Computed values

compound & symmetry & case & measured & method & result \\
\hline
intermetallic Y$_{3}$Rh$_{2}$Sn (101) surface & P4/mmm & 9.7 Å film & - & vdW-DF-cx & density of states N(E) averaged over approximately E$_{F}$ ± 0.2 eV 0.635 states/eV per atom \\
potassium sodium chromium hydride K$_{2}$NaCrH$_{6}$ & Fm$\bar{3}$m & neutral point defect Cr$_{\mathrm{i}}$, 30-atom cell & - & r2SCAN meta-GGA & maximum atomic displacement in the host lattice 0.643 angstrom \\
vanadium nickel silicide VNiSi & Pnma & - & a = 5.956 Å (powder, Guinier X-ray diffraction, on the paper's own axes) & GGA-PBEsol & a-axis lattice constant 5.922 angstrom; lattice parameter b 3.503 angstrom; c 6.859 angstrom; crystal density 6.428 g/cm³; avg. NN distance r$_{NN}$ 2.324 angstrom; shortest interatomic contact 2.240 angstrom \\
intermetallic Zr$_{2}$AgIn & P4/mmm & point defect Cd$_{\mathrm{Ag}}$, 1 in 8 & - & DFT-LDA & density of states N(E) averaged over approximately E$_{F}$ ± 0.4 eV 0.819 states/eV per atom \\
intermetallic Y$_{3}$Ag$_{2}$Al (10$\bar{1}$0) surface & P$\bar{3}$m1 & 13.1 Å film & - & r2SCAN meta-GGA & avg. NN distance r$_{NN}$ 3.015 angstrom; vertical distance between the film's topmost and bottommost nuclei 11.66 angstrom; shortest interatomic contact 2.882 angstrom \\
κ-Co3AlC & Pm-3m & neutral C vacancy, 35-atom cell & - & r2SCAN meta-GGA & density of states N(E) averaged over approximately E$_{F}$ ± 0.4 eV 0.550 states/eV per atom; spin polarisation of the electronic states near the Fermi level -4.73 %; total magnetization of the cell 17.29 μ_B; largest single-site spin moment (m$_{max}$) 1.008 μ_B \\
Sr3MgP & Pm-3m & neutral Mg vacancy, 40-atom cell & - & HISS & density of states N(E) averaged over approximately E$_{F}$ ± 0.4 eV 0.693 states/eV per atom \\
vanadium(III) oxyfluoride & P4$_{1}$2$_{1}$2 & - & - & PBEsol+DMFT & highest long-lived on-site d-electron moment in the paramagnetic (PM) phase 1.973 μ_B; largest instantaneous d-electron local moment 2.151 μ_B \\